quadruple perovskite Sn4Cu3SrO12 (temp. 300 K) was studied in r²SCAN, where its lattice thermal conductivity κL equals 14 W m-1 K-1, its phonon thermal conductivity κph in grains of size 100 nm equals 7.7 W m-1 K-1 and its lattice thermal diffusivity αL equals 5.1 mm²/s.

CuLi2P2O7 (#15) (temp. 300 K) was studied in r²SCAN, where its lattice thermal conductivity κL equals 4.2 W m-1 K-1, its monoisotopic lattice thermal conductivity equals 4.2 W m-1 K-1, its phonon thermal conductivity κph in grains of size 100 nm equals 3.0 W m-1 K-1, its lattice thermal diffusivity αL equals 1.9 mm²/s and its heat-capacity-weighted phonon–phonon linewidth in per cent of frequency equals 1.8.

PdS2O8 (#12) (temp. 600 K) was studied in r²SCAN+rVV10, where its lattice contribution to the thermal conductivity parallel to a equals 1.2 W m-1 K-1, its κL along b equals 0.44 W m-1 K-1 and its c-axis phonon thermal conductivity kph equals 8.0 W m-1 K-1.

Within r²SCAN, ABW-type AlRbSiO4 (temp. 300 K) is found to have a κL along b of 2.2 W m-1 K-1 and a c-axis phonon thermal conductivity kph of 2.2 W m-1 K-1.

InRbP2O7 (#14) (temp. 300 K) was studied in r²SCAN, where its lattice thermal conductivity κL equals 0.96 W m-1 K-1, its monoisotopic lattice thermal conductivity equals 0.96 W m-1 K-1, its phonon thermal conductivity κph in grains of size 100 nm equals 0.90 W m-1 K-1, its lattice thermal diffusivity αL equals 0.51 mm²/s and its heat-capacity-weighted phonon–phonon linewidth in per cent of frequency equals 4.2.

Within r²SCAN+rVV10, C4H4Li2O6 (#20) (temp. 300 K) is found to have a lattice contribution to the thermal conductivity parallel to a of 4.7 W m-1 K-1, a κL along b of 3.7 W m-1 K-1 and a c-axis phonon thermal conductivity kph of 2.1 W m-1 K-1.

Within r²SCAN, CaCuSi4O10 (P4/ncc) (at 300 K) is found to have a lattice thermal conductivity κL of 2.3 W m-1 K-1, a monoisotopic lattice thermal conductivity of 2.3 W m-1 K-1, a phonon thermal conductivity κph in grains of size 100 nm of 2.1 W m-1 K-1, a lattice thermal diffusivity αL of 1.1 mm²/s and a heat-capacity-weighted phonon–phonon linewidth in per cent of frequency of 2.8.

Within r²SCAN, NbAlSr2O6 (#225) (temp. 600 K) is found to have a lattice thermal conductivity κL of 4.3 W m-1 K-1, a monoisotopic lattice thermal conductivity of 4.3 W m-1 K-1, a phonon thermal conductivity κph in grains of size 100 nm of 4.0 W m-1 K-1, a lattice thermal diffusivity αL of 1.3 mm²/s, a heat-capacity-weighted phonon–phonon linewidth in per cent of frequency of 5.1 and a force from third-order IFCs as % of that from second-order IFCs at classical thermal displacements of 16.

BSeF (#156) (temp. 300 K) was studied in r²SCAN+rVV10, where its lattice thermal conductivity κL equals 18 W m-1 K-1, its phonon thermal conductivity κph in grains of size 100 nm equals 9.1 W m-1 K-1 and its heat-capacity-weighted phonon–phonon linewidth in per cent of frequency equals 1.1.

LiOH·H2O (#12) (temp. 300 K) was studied in r²SCAN+rVV10, where its lattice contribution to the thermal conductivity parallel to a equals 6.2 W m-1 K-1, its κL along b equals 7.0 W m-1 K-1 and its c-axis phonon thermal conductivity kph equals 6.4 W m-1 K-1.

Within r²SCAN, β-Li2SO4 (P21/c) (at 300 K) is found to have a lattice thermal conductivity κL of 5.2 W m-1 K-1, a monoisotopic lattice thermal conductivity of 5.3 W m-1 K-1, a phonon thermal conductivity κph in grains of size 100 nm of 3.8 W m-1 K-1, a lattice thermal diffusivity αL of 2.3 mm²/s and a heat-capacity-weighted phonon–phonon linewidth in per cent of frequency of 1.8.

Within r²SCAN, NbAlO4 (#109) (temp. 300 K) is found to have a lattice contribution to the thermal conductivity parallel to a of 4.3 W m-1 K-1, a κL along b of 4.3 W m-1 K-1 and a c-axis phonon thermal conductivity kph of 3.2 W m-1 K-1. Experimentally, NbAlO4 (C2/m) has a thermal conductivity of 2 W/(m K) (polycrystal, 90.6% dense, 298 K, laser flash with DSC heat capacity).

KSbB2O6 (#9) (temp. 300 K) was studied in r²SCAN, where its lattice thermal conductivity κL equals 2.9 W m-1 K-1, its monoisotopic lattice thermal conductivity equals 2.9 W m-1 K-1, its phonon thermal conductivity κph in grains of size 100 nm equals 2.3 W m-1 K-1, its lattice thermal diffusivity αL equals 1.3 mm²/s and its heat-capacity-weighted phonon–phonon linewidth in per cent of frequency equals 2.2.

Within r²SCAN+U, KNiAl2(PO4)3·2H2O (C2/c) (at 300 K) is found to have a lattice thermal conductivity κL of 1.9 W m-1 K-1, a monoisotopic lattice thermal conductivity of 1.9 W m-1 K-1, a lattice thermal diffusivity αL of 0.83 mm²/s and a heat-capacity-weighted phonon–phonon linewidth in per cent of frequency of 2.7.

Within r²SCAN, W4Gd2O15 (#14) (temp. 300 K) is found to have a lattice contribution to the thermal conductivity parallel to a of 1.4 W m-1 K-1, a κL along b of 1.4 W m-1 K-1 and a c-axis phonon thermal conductivity kph of 1.1 W m-1 K-1.

Within r²SCAN, AgS2O7 (#2) (temp. 300 K) is found to have a lattice contribution to the thermal conductivity parallel to a of 1.3 W m-1 K-1, a κL along b of 1.4 W m-1 K-1 and a c-axis phonon thermal conductivity kph of 1.5 W m-1 K-1.

anhydrite (CaSO4) (temp. 600 K) was studied in r²SCAN, where its lattice thermal conductivity κL equals 3.0 W m-1 K-1, its phonon thermal conductivity κph in grains of size 100 nm equals 2.7 W m-1 K-1, its lattice thermal diffusivity αL equals 1.1 mm²/s and its heat-capacity-weighted phonon–phonon linewidth in per cent of frequency equals 3.3.

BaAu2S4O16 (#12) (temp. 600 K) was studied in r²SCAN, where its κL along b equals 2.0 W m-1 K-1.

Within r²SCAN, MgCN2 (P63/mmc) (at 600 K) is found to have a lattice thermal conductivity κL of 12 W m-1 K-1, a monoisotopic lattice thermal conductivity of 12 W m-1 K-1, a phonon thermal conductivity κph in grains of size 100 nm of 10 W m-1 K-1, a lattice thermal diffusivity αL of 3.8 mm²/s and a heat-capacity-weighted phonon–phonon linewidth in per cent of frequency of 4.5.

Cu3La3Sb4 (#220) (temp. 300 K) was studied in r²SCAN, where its lattice thermal conductivity κL equals 2.7 W m-1 K-1. Experimentally, it has a thermal conductivity of 2.5 W/(m K) (300 K, less the electrons' part).

Within r²SCAN, BaCO3 (#160) (temp. 300 K) is found to have a lattice thermal conductivity κL of 3.1 W m-1 K-1, a monoisotopic lattice thermal conductivity of 3.2 W m-1 K-1, a phonon thermal conductivity κph in grains of size 100 nm of 2.5 W m-1 K-1, a lattice thermal diffusivity αL of 1.7 mm²/s and a heat-capacity-weighted phonon–phonon linewidth in per cent of frequency of 2.4. Measurements on BaCO3 (Pnma) find a thermal conductivity of 2.3 W/(m K) (polycrystal, 99% dense, 308 K, steady state).

SrSeO4 (#63) (temp. 300 K) was studied in r²SCAN, where its lattice contribution to the thermal conductivity parallel to a equals 4.2 W m-1 K-1, its κL along b equals 4.8 W m-1 K-1 and its c-axis phonon thermal conductivity kph equals 3.8 W m-1 K-1.

Within r²SCAN, K2MgC2O6 (#166) (temp. 300 K) is found to have a lattice thermal conductivity κL of 3.5 W m-1 K-1, a monoisotopic lattice thermal conductivity of 3.5 W m-1 K-1, a phonon thermal conductivity κph in grains of size 100 nm of 3.0 W m-1 K-1, a lattice thermal diffusivity αL of 1.5 mm²/s and a heat-capacity-weighted phonon–phonon linewidth in per cent of frequency of 2.7.

Within r²SCAN, CrCsP2S7 (#5) (temp. 600 K) is found to have a lattice contribution to the thermal conductivity parallel to a of 0.92 W m-1 K-1, a κL along b of 0.51 W m-1 K-1 and a c-axis phonon thermal conductivity kph of 0.17 W m-1 K-1.

TaEuBa2O6 (#148) (temp. 300 K) was studied in r²SCAN, where its lattice contribution to the thermal conductivity parallel to a equals 1.4 W m-1 K-1, its κL along b equals 1.4 W m-1 K-1 and its c-axis phonon thermal conductivity kph equals 1.6 W m-1 K-1.

MoVFeO7 (#2) (temp. 300 K) was studied in r²SCAN+U, where its lattice thermal conductivity κL equals 2.0 W m-1 K-1, its monoisotopic lattice thermal conductivity equals 2.0 W m-1 K-1, its phonon thermal conductivity κph in grains of size 100 nm equals 1.8 W m-1 K-1, its lattice thermal diffusivity αL equals 0.92 mm²/s and its heat-capacity-weighted phonon–phonon linewidth in per cent of frequency equals 3.3.

Within r²SCAN+rVV10, SnN2H4F2 (#12) (temp. 300 K) is found to have a lattice thermal conductivity κL of 7.5 W m-1 K-1, a phonon thermal conductivity κph in grains of size 100 nm of 5.6 W m-1 K-1, a lattice thermal diffusivity αL of 3.2 mm²/s and a heat-capacity-weighted phonon–phonon linewidth in per cent of frequency of 2.0.

Dy2CoS2O14Te2 (#2) (temp. 300 K) was studied in r²SCAN+U, where its lattice thermal conductivity κL equals 2.2 W m-1 K-1, its monoisotopic lattice thermal conductivity equals 2.2 W m-1 K-1, its phonon thermal conductivity κph in grains of size 100 nm equals 1.8 W m-1 K-1, its lattice thermal diffusivity αL equals 1.0 mm²/s and its heat-capacity-weighted phonon–phonon linewidth in per cent of frequency equals 2.3.

NASICON-type CaHf4P6O24 (temp. 300 K) was studied in r²SCAN, where its c-axis phonon thermal conductivity kph equals 1.2 W m-1 K-1.

Within r²SCAN+U, Mo2YCaO8 (#82) (temp. 600 K) is found to have a lattice contribution to the thermal conductivity parallel to a of 2.1 W m-1 K-1, a κL along b of 2.1 W m-1 K-1 and a c-axis phonon thermal conductivity kph of 1.5 W m-1 K-1.

PdBF5 (#85) (temp. 300 K) was studied in r²SCAN, where its lattice thermal conductivity κL equals 3.2 W m-1 K-1, its monoisotopic lattice thermal conductivity equals 3.2 W m-1 K-1, its phonon thermal conductivity κph in grains of size 100 nm equals 2.8 W m-1 K-1, its lattice thermal diffusivity αL equals 1.3 mm²/s and its heat-capacity-weighted phonon–phonon linewidth in per cent of frequency equals 3.2.

Ca10P6O24Se (#147) (temp. 300 K) was studied in r²SCAN, where its lattice thermal conductivity κL equals 1.4 W m-1 K-1, its monoisotopic lattice thermal conductivity equals 1.4 W m-1 K-1, its lattice thermal diffusivity αL equals 0.63 mm²/s and its heat-capacity-weighted phonon–phonon linewidth in per cent of frequency equals 3.6.